crystal, space group, system, method, volume [Å³ per atom], observed
HfS2, P4_2/nmc, -, PBE, 20, -
PtPd2NiSi4, Pm, +1% biaxial strain in the (010) plane, PBEsol, 14, -
YScGaN3, P3m1, -, PET-OMAD-S+D3(BJ) (machine-learned potential), 11, -
rhombohedral NaAsF6, R-3, -, LDA, 12, -
tetragonal Zn3P2, -, (100) in-plane biaxial strain of +3%, PBEsol, 19, unstrained Zn3P2 (P42/nmc): volume = 18.59 Å³/atom (diffraction)
TiMoRe2, Fm-3m, (110) in-plane biaxial strain of -2%, SCAN, 14, -
YSc2N3, P-3m1, -, PBEsol, 12, -
ordered HgS0.5Te0.25Se0.25, P-4m2, (110) in-plane biaxial strain of +2.4%, PBEsol, 29, -
Sn4ZnSe5, I4/mmm, -, PBEsol, 25, -
Ba4Ti3O10, Cmce, -2.4% [010] uniaxial strain, MACE-MPA-0 (machine-learned potential), 14, -
TaVN2, P-6m2, 6 GPa, PBEsol, 9, -
BaPd2Sb2, P4/mmm, -, PET-OMat-S (machine-learned potential), 26, -
CaH12O6Br2, P321, +1% [0001] uniaxial strain, PBEsol, 10, unstrained CaH12O6Br2 (P321): volume = 11.04 Å³/atom (diffraction)
ordered InTe0.5Se0.5, P4/mmm, -, r2SCAN, 26, -
TiHfO4, Cmmm, -1.6% biaxial strain in the (001) plane, PBEsol, 11, -
TiCrC2, Fd-3m, -, PBE, 9, -
ZrMoS4, P-6m2, -0.8% uniaxial strain along [0001], PBE+D3(BJ), 19, -
HfSSe, P3m1, "P3m1 ordered phase, 50% dissimilar pairs", r2SCAN+D3(BJ), 24, -
NiPt, Pm-3m, -, PET-OMat-S (machine-learned potential), 13, -
Zn2SeTe, P-6m2, -, PBE, 22, -
cubic BaZrO3, Pm-3m, at 9 GPa, PBEsol, 14, BaZrO3 (Pm-3m) at ambient pressure: volume = 14.73 Å³/atom (diffraction)
Ni, -, -, PBE, 11, "volume = 10.94 Å³/atom (293 K, diffraction)"
Ti2TaRu3, P4/mmm, -, PBE, 15, -
cubic perovskite RbGeBr3, -, -, PET-OMat-S (machine-learned potential), 35, RbGeBr3 (Pna21): volume = 34.80 Å³/atom (diffraction)